We ran SevenNet-0 (machine-learned potential) on Nb3Mn2Pd in P4/mmm and found that its volume is 15.4 Å³/atom.
When SrY2F8 in C2/m is calculated with DFT (r2SCAN), the volume is 13.2 Å³/atom.
When AuNi<sub>2</sub>Zn in I-4m2 is calculated with DFT (PBEsol), the volume is 12.6 Å³/atom.
When Ti<sub>4</sub>Ta<sub>3</sub>VMn<sub>2</sub> in Amm2 is calculated with HSE12s (remark: doubtful: it relaxed to a cell whose proportions differ from the given one's by over 8%), the volume is 15.6 Å³/atom.
We ran hybrid DFT (HSE06) on Sn<sub>7</sub>C in P-43m and found that its volume is 29.4 Å³/atom.
We ran MACE-MPA-0+D3(BJ) (machine-learned potential) on barium thioaluminate in I422 and found that its volume is 24.9 Å³/atom.
When Cu<sub>4</sub>Si in I4/m is calculated with DFT (r2SCAN), the volume is 11.6 Å³/atom.
We ran DFT (r2SCAN) on VHfWC<sub>3</sub> in P-3m1 and found that its volume is 10.5 Å³/atom.
When TiPt2S2Se4 in P3m1 (-0.5% biaxial strain in the (0001) plane) is calculated with rVV10, the volume is 21.3 Å³/atom.
When ordered Hg<sub>0.25</sub>Mg<sub>0.75</sub>O in P-4m2 is calculated with r2SCAN+rVV10, the volume is 13.0 Å³/atom.
We ran hybrid DFT (HSE06) on ordered ZnGe<sub>0.5</sub>Si<sub>0.5</sub>As<sub>2</sub> in I-42m and found that its volume is 22.2 Å³/atom.
We ran PET-OMat-S (machine-learned potential) on Mg2GeO4 in Fd-3m (at 6 GPa) and found that its volume is 10.0 Å³/atom. As measured, Mg2GeO4 (Fd-3m) at ambient pressure has a volume of 10.01 Å³/atom (diffraction).
When SnSbSe in Pmn2<sub>1</sub> is calculated with PET-MAD-S 1.6 (machine-learned potential), the volume is 30.9 Å³/atom.
When ZrV in P4/nmm is calculated with rev-vdW-DF2, the volume is 17.9 Å³/atom.
When InGaS<sub>3</sub> in Cmc2<sub>1</sub> ((010)-plane biaxial strain: +1.5%) is calculated with HSE06+D3, the volume is 22.9 Å³/atom.
We ran WC on CaTiGa in P4/nmm and found that its volume is 22.5 Å³/atom.
When NbPtAl<sub>2</sub> in P4/mmm is calculated with DFT (r2SCAN), the volume is 15.5 Å³/atom.
We ran DFT (r2SCAN) on Ba<sub>3</sub>Mg<sub>2</sub>Cu<sub>2</sub>As<sub>4</sub> in P-3m1 and found that its volume is 25.9 Å³/atom.
We ran r2SCAN+SOC on Ge3Si3C2 in Cm and found that its volume is 15.5 Å³/atom.
We ran PET-OMat-S (machine-learned potential) on potassium hexafluoroarsenate in R-3 (+3% [0001] uniaxial strain) and found that its volume is 15.6 Å³/atom. As measured, unstrained KAsF6 (R-3) has a volume of 14.17 Å³/atom (291 K, diffraction).
We ran DFT (r2SCAN) on CaF2 in P42/mnm and found that its volume is 15.8 Å³/atom. Measurements on CaF2 (Fm-3m) find a volume of 13.59 Å³/atom (diffraction).
We ran DFT (PBEsol) on W<sub>4</sub>NbC<sub>5</sub> in Amm2 and found that its volume is 10.5 Å³/atom.
We ran optB88-vdW on Al<sub>4</sub>NP<sub>3</sub> in R3m and found that its volume is 18.1 Å³/atom.
We ran DFT (r2SCAN) on ordered TiPtGe<sub>0.75</sub>Si<sub>0.25</sub> in Pmm2 and found that its volume is 17.4 Å³/atom.